Simulation summary

Task: estimate the HSEsol result for K7TlCa8Bi8Cl48 [No. 147].
Answer: density 3.00 g/cm³ and energy above competing phases 0 meV/atom

Q: What does r2SCAN give for LaNi2As2 [No. 129]?
A: The density is 7.92 g/cm³, the energy above competing phases is 10 meV/atom, the cohesive energy is 4.72 eV/atom and the states at Fermi level is 0.38 per eV per atom.

Task: estimate the r2SCAN result for Sc5GeS5(010) surface [No. 12].
Answer: work function 3.74 eV

Q: What does r2SCAN give for Hf2PdAl3 [No. 194] (remark: the magnetic order is undecided)?
A: The magnetic moment is 0.21 μB/atom.

Task: estimate the r2SCAN result for Ca16Al24Cr3TeO64 [No. 82].
Answer: density 2.69 g/cm³, energy above competing phases 37 meV/atom and cohesive energy 6.00 eV/atom

Q: What does r2SCAN give for olivine-type Mg2SnS4?
A: The volume is 21.8 Å³/atom.

Task: estimate the r2SCAN result for interstitial H (H_i) in LaMg6Sn2 [No. 12].
Answer: binding energy of one added H atom 0.06 eV and volume that one added H atom takes up 6.2 Å³

Q: What does PBEsol give for Ti2PtN [No. 63]?
A: The density is 10.22 g/cm³, the energy above competing phases is 9 meV/atom and the states at Fermi level is 0.46 per eV per atom.

Task: estimate the r2SCAN result for LaAgSi2 [No. 63].
Answer: density 6.03 g/cm³, cohesive energy 4.51 eV/atom and states at Fermi level 0.231 per eV per atom

Q: What does band alignment (HSE06, as a correction to r2SCAN+rVV10) give for the (100) surface of Si2BP [I-42d] (against: Si)?
A: The barrier for electrons from silicon by HSE06 is 0.24 eV, the barrier for holes from silicon by HSE06 is -0.43 eV and the limiting barrier from silicon by HSE06 is -0.43 eV.

Q: What does r2SCAN give for BaP3 [No. 12]?
A: The volume is 25.0 Å³/atom.

Task: estimate the the study of a defect (r2SCAN+rVV10, along one configuration coordinate) result for a vanadium dopant on a Sb site in ordered Sb2Se2.25S0.75 [No. 2].
Answer: width of the defect's emission band at half its height, at 300 K 0.38 eV and defect's Huang-Rhys factor 14.4

Q: What does the study of doping limits (r2SCAN, against HSE06's band edges) give for BaSe3 [P-421m]?
A: The n-type doping limit below the conduction-band bottom is 0.389 eV and the p-type doping limit above the valence-band top is -0.30 eV.

Task: estimate the r2SCAN result for La2MoN3 [No. 71].
Answer: volume 15.8 Å³/atom

Task: estimate the the study of doping limits (r2SCAN+rVV10, against HSE06's band edges) result for CuGaSnS4 [No. 82].
Answer: n-type doping limit below the conduction-band bottom 0.709 eV and p-type doping limit above the valence-band top 0.50 eV

Q: What does r2SCAN give for ordered MgSn0.5Ge0.5N2(210) surface [No. 31]?
A: The surface energy is 1.74 J/m2.

Task: estimate the r2SCAN result for LiBaN [P42/mmc].
Answer: bulk modulus 48 GPa

Q: What does r2SCAN give for Nb4W5(219) surface [No. 139]?
A: The work function is 3.96 eV.

Q: What does a hybrid's calculation of manganese's light (HSE06 ΔSCF on r2SCAN+U's structure, scaled to measurement) give for Ca2TiO4 [No. 55]?
A: The energy of Mn²⁺'s emission is 1.384 eV.

Q: What does r2SCAN give for interstitial O (O_i) in La8Ge5Bi [No. 82]?
A: The binding energy of one added O atom is 4.89 eV, the volume that one added O atom takes up is 20.0 Å³ and the change of the cell's net moment with one O atom added is 0.97 μB.

Task: estimate the r2SCAN result for Sr2SnBi2(112) surface [No. 71].
Answer: work function 3.33 eV

Task: estimate the r2SCAN result for Co3AgN [No. 221].
Answer: volume 11.1 Å³/atom

Q: What does HSE06 give for KY4Cu3W8O32 [No. 5]?
A: The formation energy is -2.35 eV/atom.

Q: What does r2SCAN give for Zr4Si3Sb5 [No. 115]?
A: The shear modulus is 78 GPa and the Young's modulus is 187 GPa.

Experiment gives ErCuS2 (orthorhombic ErCuS2 type, P212121) a density of 6 g/cm³ (X-ray density).
Q: What does r2SCAN+rVV10 give for ErCuS2 [No. 62]?
A: The density is 6.15 g/cm³ and the energy above competing phases is -12 meV/atom.

Q: What does r2SCAN give for Pr3Si2S8Br(20-1) surface [No. 15] (remark: 4f levels left out)?
A: The ionization potential is 6.65 eV.

Task: estimate the r2SCAN result for Y2RhSi2 [No. 12].
Answer: elongation of the equilibrium shape 1.2, flatness of the equilibrium shape 1.131, share of the equilibrium shape on its main form of face 24 %, mean surface energy of the equilibrium shape 1.37 J/m², formation energy of a 5 nm particle -0.817 eV per atom and sphericity of the equilibrium shape 0.93

Q: What does HSE06 give for Rb2Ca(CO3)2 [No. 166]?
A: The theoretical least direct gap is 6.38 eV and the theoretical band gap with spin-orbit coupling is 6.38 eV.

Task: estimate the the study of a defect (r2SCAN, against HSE06's band edges, with one trapped carrier's self-interaction removed) result for Ca on Sc's site in Sc11Nb3O24 [P1].
Answer: defect's formation energy in mid-gap, under the growth that favours it 0.74 eV

Q: What does r2SCAN give for MgZnSn [No. 216]?
A: The density is 5.34 g/cm³, the cohesive energy is 2.27 eV/atom and the states at Fermi level is 0.192 per eV per atom.

Task: estimate the r2SCAN result for Mn2Pd4InSn(01-15) surface [No. 166].
Answer: surface energy 1.29 J/m2

Q: What does r2SCAN+D4 give for As2Se [No. 164]?
A: The bulk modulus is 37 GPa.